Computed values

When Fe2Co3Ga in P-3m1, trigonal is calculated with MACE-MPA-0 (machine-learned potential) (remark: without LO-TO splitting), the highest optical phonon frequency at Γ is 253 1/cm. We ran GGA-PBEsol on MnCu2 in Immm (remark: without LO-TO splitting) and found that its highest optical phonon frequency at Γ is 253 1/cm. We ran r²SCAN on IrNiCu2 in C2/m (-1% biaxial strain in the (100) plane) and found that its unit cell dimension a is 8.666 Å, its lattice parameter b is 2.540 Å, its lattice constant c is 4.390 Å, its mass per unit volume is 13.23 g/cm³, its average nearest-neighbor distance is 2.516 Å and its shortest Ni–X distance (X in the first shell) is 2.536 Å. When PdCu in R-3m, rhombohedral (P = 6 GPa) is calculated with GGA-PBEsol, the volume is 13 Å3/atom. In experiments on PdCu (Pm-3m) at ambient pressure, the volume is 13.34 Å³/atom (diffraction). When ordered MgSn0.5Si0.5As2 in I-4, tetragonal ((100) plane strained biaxially by +2%) is calculated with GLLB-SC, the reciprocal of the direction-averaged inverse hole effective mass is 0.284 m₀. When Rh5Ni in Cmmm, orthorhombic (lattice fixed to that of Rh5Pt) is calculated with r2SCAN+rVV10, the electronic density of states near the Fermi level (within about 0.2 eV) is 1.226 states/eV per atom, the spin polarization near the Fermi level is -3.53 % and the largest local spin magnetic moment μ_spin is 1.014 Bohr magnetons. We ran MS-B86bl on RbFeF6 in R-3m, rhombohedral and found that its calculated band-gap energy is 1.9 eV. When ordered CdTe0.75Se0.25 in P-43m, cubic is calculated with BLYP, the calculated band-gap energy is 0.5 eV.